Simulation summary

* ordered In0.5Al0.5S (I-42d): evGW0@r²SCAN calculated bandgap 2.78 eV
* GaVO4 (C2/m): OFR2 reciprocal of the direction-averaged inverse hole effective mass 2.156 m₀
* ZnHg2Te3 (Cmc2_1): Stillinger-Weber (force field) lowest zone-center optical phonon frequency (negative if imaginary) 42.56 cm⁻¹
* Cu3TaS3Te (R3m): HSE06 hybrid DFT calculated Eg (direct) 3.156 eV
* orthorhombic tridymite (SiO2) (C2221), +2.4% biaxial strain in the (010) plane, other dimensions held: TM calculated bandgap 5.52 eV; vs measured: unstrained SiO2 (amorphous, fused silica): band gap = 9.0 eV (298 K)
* CdSnZn2O4 (P2/m): PBEsol+D3(BJ) (remark: doubtful: it includes the strain energy of another functional's geometry) heat of formation -1.16 eV atom⁻¹
* NaYO2 (I4_1/amd): r2SCAN meta-GGA calculated bandgap 4.98 eV
* In3Ga2BP6 (P3m1): GFN1-xTB (tight binding) elastic stiffness constant C11 79.92 GPa, elastic stiffness constant C12 81.61 GPa, elastic stiffness constant C13 51.42 GPa, elastic stiffness constant C33 145.8 GPa, elastic stiffness constant C44 25.97 GPa
* TiRh2Al (Fm-3m): TM average DOS within approximately ±0.2 eV of the Fermi level 0.808 states/eV per atom, mean Fermi velocity ⟨vF⟩ 2.618 10⁵ m/s
* Sc6PSb5 (C2/m): GGA-PBEsol average DOS within approximately ±0.4 eV of the Fermi level 0.234 states/eV per atom
* Sr2CaGa2As4 (C2/m), -2.4% (001) biaxial strain: MACE-MPA-0 (machine-learned potential) strain-induced change in total energy 8.251 meV atom⁻¹, average in-plane stress (tensile positive) -2.229 GPa
* Rb2TiBrCl5 (I4mm), +2.25% uniaxial strain along [110]: HSE06 hybrid DFT calculated bandgap 3.12 eV
* CuAu-ordered In0.5Al0.5As, at 2 gigapascals: r2SCAN meta-GGA calculated Eg (direct) 1.386 eV
* CrCo2Se4 (C2/m): SevenNet-l3i5 (machine-learned potential) heat of formation -0.35 eV atom⁻¹
* VPb2 (Fddd): GGA-PBEsol average DOS within approximately ±0.4 eV of the Fermi level 0.785 states/eV per atom
* WS2 (R-3m): DFT-LDA average DOS within approximately ±0.2 eV of the Fermi level 0.393 states/eV per atom, mean Fermi velocity ⟨vF⟩ 4.596 10⁵ m/s
* LiAgGaBO4 (I-4): r2SCAN meta-GGA CBM effective mass 0.40 m₀
* ZrPtAl (P-62m): HSE06 hybrid DFT average volume per atom 17.7 Å3/atom
* SrTiB4 (P6/mmm): GGA-PBEsol average volume per atom 10.7 Å3/atom
* KAsHf2O6 (Amm2), at 6 gigapascals: r2SCAN meta-GGA CBM effective mass 1.20 m₀
* Na2SiN2 (C2/m): PET-OMat-S+D3(BJ) (machine-learned potential) average volume per atom 15.1 Å3/atom
* 2H-TaS2, +0.5% (0001) biaxial strain: r²SCAN+D3(BJ)-ATM average volume per atom 19.6 Å3/atom; vs measured: unstrained TaS2 (P63/mmc): volume = 19.18 Å³/atom (diffraction)
* CsCl-type NiO: N12-SX (remark: not the ground state) net spin moment 1.00 Bohr magnetons per atom
* Pb5HgS4Se2 (P-6m2): r2SCAN meta-GGA (remark: doubtful: the gap is so narrow that the bands may be inverted) CBM effective mass 0.34 m₀
* MgSnO2 (Pmmn): GGA-PBEsol average volume per atom 14.1 Å3/atom
* CoIn2 (Cmc21), at 7.5 GPa: HSE06 hybrid DFT average DOS within approximately ±0.2 eV of the Fermi level 0.281 states/eV per atom
* HgHfN2 (P3m1): SCAN+rVV10 calculated Eg (direct) 0.511 eV
* Ru4Ni (Immm): PET-OMat-S (machine-learned potential) lowest zone-center optical phonon frequency (negative if imaginary) 115.1 cm⁻¹
* ordered Cd0.5Hg0.5SnS2 (Fmm2), fixed CdHgZn2S4 cell: r2SCAN meta-GGA average nearest-neighbor distance ⟨dNN⟩ 2.460 Å, mean Sn-site bond distance (CN = 4) 2.708 Å
* C12H4F4Cl2O2 (P-1), at 3 GPa: M06-SX calculated bandgap 2.33 eV
* Ir5Au (P4/mmm): GGA-PBEsol average DOS within approximately ±0.2 eV of the Fermi level 0.925 states/eV per atom, G_Hill 157.0 GPa, Young's modulus (Voigt–Reuss–Hill average) 406.4 GPa, elastic stiffness constant C11 609.9 GPa, elastic stiffness constant C12 180.3 GPa, elastic stiffness constant C13 235.1 GPa
* Y2CuAgSe4 (Pm), (001) biaxial strain, ε∥ = +2.4%, ε⊥ = 0: r2SCAN meta-GGA calculated bandgap 1.63 eV